Computed values

GeSi₂N₄ in No. 11, (010) slab, 7.4 Å film by DFT-LDA => valence band maximum below the vacuum level 6.00 eV
Ga₆N₅P in No. 8 by HSEsol => theoretical largest eigenvalue gap in the neighborhood of the Fermi level 0.550 eV, theoretical occupied-unoccupied gap 0.550 eV
TlAgSe in No. 62 by PET-OMAD-S (machine-learned potential) => mean atomic volume 23.4 A^3/atom; vs measured: volume = 25.11 Å³/atom (diffraction)
MoTi₃N₂ in No. 44, (010) slab, 8.3 Å film by DFT (PBEsol) => average DOS within approximately ±0.2 eV of the Fermi level 0.870 states/eV per atom
PtFeSi₄ in No. 166, (112̄0) slab, 5.7 Å film by DFT (PBE) (remark: doubtful) => work function φ 4.82 eV
Sn₂Ge₂SeS₇, 2D slab by DFT (PBEsol) (remark: doubtful) => directional harmonic mean hole mass ⟨1/m_h*⟩⁻¹ 0.399 m0
HfSiC₂ in No. 186, neutral interstitial hydrogen (Hᵢ), under +0.8% of biaxial strain in the (0001) plane (on the ordered crystal's own axes), 32-atom cell by hybrid DFT (HSE06) (remark: doubtful) => cell spin magnetic moment 0.500 μB, maximum spin magnetic moment on a single atom 0.052 μB
lead(II) metavanadate (PbV₂O₆) in No. 12, 2D slab, 1 layer by rev-vdW-DF2 (remark: doubtful) => effective mass of electrons 6.28 m0
AgZr₂ in No. 139, (001) slab, 11.9 Å film by DFT (PBE) => average DOS within approximately ±0.2 eV of the Fermi level 1.289 states/eV per atom
SnGe2SiO8 in P2 by hybrid DFT (HSE06) => theoretical largest eigenvalue gap in the neighborhood of the Fermi level 4.161 eV, theoretical occupied-unoccupied gap 4.161 eV
Cd₂STe in No. 156, antimony on the sulfur site (SbS), under +3% of biaxial strain in the (0001) plane (on the ordered crystal's own axes), 11.1% Sb by DFT (PBEsol) => cell length a 4.477 Å, c-axis length 7.032 Å, ⟨d⟩ from the doped site to its 4 NNs 2.771 Å, relative change in volume per atom 1.031 %
CuCo₂ in No. 164, (112̄0) slab, 3.7 Å film by DFT (PBEsol) => mean nearest-neighbor separation 2.321 Å, distance between the top and bottom atomic planes of the slab 2.439 Å, minimum interatomic distance 2.217 Å